First-principles data

When RbBa2P5O15 in Pc is calculated with PBE0, the lattice constant a is 8.758 Å, the b lattice parameter is 7.388 Å, the cell parameter along the c axis is 14.045 Å and the lattice angle β is 128.54 degrees.
When hexagonal ReB₂ in P6₃/mmc is calculated with BLYP, the stiffness matrix element C33 is 933 GPa, the stiffness matrix element C44 is 224 GPa and the stiffness matrix element C66 is 231 GPa. In experiments on ReB2 (P63/mmc), the C33 is 1023 GPa (hexagonal ReB2 type, 295 K, resonant ultrasound spectroscopy), the C44 is 269 GPa (hexagonal ReB2 type, 295 K, resonant ultrasound spectroscopy) and the C66 is 241 GPa (hexagonal ReB2 type, 295 K, resonant ultrasound spectroscopy).
When double perovskite Sr₂CaWO₆ in P2₁/c is calculated with revPBE, the lattice constant a is 5.841 Å, the b lattice parameter is 5.979 Å, the cell parameter along the c axis is 10.188 Å and the lattice angle β is 125.20 degrees. In experiments on Sr2CaWO6 (P21/c), a = 5.77, b = 5.854 Å (powder X-ray diffraction, on the paper's own axes).
When Cs₄Ge(P₂Se₆)₂ in Pca2₁ is calculated with rev-vdW-DF2, the calculated band-gap energy is 1.07 eV. Measurements on Cs4Ge(P2Se6)2 (orthorhombic) find a band gap of 2.0 eV.
When MgAl2O4 spinel in Fd-3m is calculated with revTPSS, the stiffness matrix element C33 is 265 GPa, the stiffness matrix element C44 is 143 GPa and the stiffness matrix element C66 is 143 GPa. When MgAl2O4 (Fd-3m) is measured, the C44 is 155.7 GPa (cubic spinel, single crystal, 300 K, Brillouin light scattering).
We ran RPBE on fluorite-type SrF₂ (remark: of the electrons alone, at long wavelengths) and found that its refraction index is 1.47 and its optical anisotropy Δn is 0.000. Measurements on it find a refractive index of 1.442 (C1, at 589 nm).
We ran r2SCAN on β-pyrochlore CsOs₂O₆ and found that its sound velocity, longitudinal is 5.81 km s⁻¹, its transverse sound velocity is 3.38 km s⁻¹ and its ΘD is 457 K. Experiment gives CsOs2O6 (Fd-3m) a Debye temperature of 232 K (β-pyrochlore).
We ran r2SCAN+rVV10 on half-Heusler MnPtSn in F-43m and found that its volume per atom is 19.7 Å^3/atom. Experimentally, it has a volume of 20.47 Å³/atom (diffraction).